DFT results

Crystal & Space group & System & Theory & Volume [Å³/atom] & expt. \\
\hline
CuBC4N4 & P-43m & ε_biax = -2% in the (110) plane & HSE06 & 15.9 & - \\
C5H5FBrN & P21/m & at 1.5 GPa & r2SCAN+D4 & 10.9 & - \\
bcc Pd & - & - & BEEF-vdW & 15.9 & Pd (Fm-3m): volume 14.75 Å³/atom (diffraction) \\
Pb4SnSe2Te3 & R3m & at 4 GPa & r2SCAN & 29.9 & - \\
Ga2CuIr2FeTi2 & P-4m2 & - & MACE-MPA-0 (machine-learned potential) & 13.7 & - \\
Ti3Mo2Al & P4/mmm & at 12 GPa & HSE06 & 14.9 & - \\
Ga4Cu2Sc & I4/mmm & pressure: 8 GPa & PET-OMat-S (machine-learned potential) & 14.6 & - \\
Pb4STe3 & P4/mmm & -1% uniaxial strain along [001] & HSE06 & 32.4 & - \\
Pb4SbAsBr2 & I-4m2 & +4.5% biaxial strain in the (001) plane & PBEsol & 33.5 & - \\
NbFeBC & P4/nmm & - & PBEsol & 9.7 & - \\
TiSb3P & Pm & +2% axial strain in the [010] direction & PBEsol & 23.6 & - \\
tetragonal TiCaO3 perovskite & - & -0.75% axial strain in the [001] direction & SCAN & 11.2 & unstrained TiCaO3 (I4/mcm): volume 11.76 Å³/atom (298 K, diffraction) \\